Within DFT (r2SCAN), B2 MnNi is found to have a density of states at the Fermi level of 0.512 states/eV per atom, a mean Fermi velocity of 4.633 10⁵ m/s, a spin polarisation near the Fermi level of -42.89 % and a largest spin moment on one atom of 3.841 μB.

Within DFT-PBEsol, tetragonal Al$_{5}$CuNi$_{3}$Co (space group P4mm) is found to have a density of states within about 0.2 eV of the Fermi level of 0.398 states/eV per atom, a spin polarisation near the Fermi level of 7.77 % and a largest spin moment on one atom of 0.366 μB.

Within PBE0@PBE, a sheet of SnS2 (+3% biaxial strain in its plane) is found to have an electron affinity of 4.64 eV.

Measurements on Be2NaBO3F2 (C2) at ambient pressure find a volume of 10.66 Å³/atom (diffraction). Within PET-MAD-S 1.6 (machine-learned potential), rhombohedral Be$_{2}$NaBO$_{3}$F$_{2}$ (space group R32) (5 GPa) is found to have a volume of 8.6 Å³/atom.

Within vdW-DF-cx, a nanosheet of Pb$_{2}$SSe (biaxial in-plane strain ε = +2%) is found to have an electron effective mass of 0.16 m_e.

TaMoS3Se (space group P3m1) was studied in r2SCAN+D3(BJ), where its lattice constant a equals 3.281 Å, its lattice constant c equals 12.41 Å, its density equals 6.490 g/cm³, its mean distance to the nearest neighbour equals 2.455 Å, its shortest distance from S to its first shell of neighbours equals 2.415 Å and its longest distance from S to its first shell of neighbours equals 2.458 Å.

Within r2SCANh, rhombohedral RuTiO$_{3}$ (space group R$\bar{3}$) is found to have a calculated band gap of 1.29 eV.

Within DFT (LDA), monoclinic InNi$_{2}$Sb (space group P2$_{1}$) (4 GPa) is found to have a calculated band gap of 0.00 eV.

Within DFT-PBE, cubic AlCuBe$_{4}$ (space group F$\bar{4}$3m) (-4.5% biaxial (110) strain at constant perpendicular cell length) (remark: doubtful) is found to have an energy relative to the unstrained cell of 44.93 meV/atom.

When unstrained Si3N4 (P31c) is measured, the optical gap is 5.6 eV (powder, diffuse reflectance edge). α-Si3N4 (space group P31c) (+1.6% uniaxial strain along [0001]) was studied in DFT-PBE, where its calculated band gap equals 4.80 eV.

Within DFT-PBEsol, h-magnesium oxide (space group P6$_{3}$/mmc) (starting from the wurtzite structure) is found to have an energy relative to the P63/mmc structure of 0.00 meV/atom.

As measured, unstrained NaFeO2 (Pna21) has a volume of 13.60 Å³/atom (diffraction). Within DFT (r2SCAN), monoclinic sodium ferrite (space group C2/m) (+1% [001] uniaxial strain) is found to have a volume of 10.5 Å³/atom.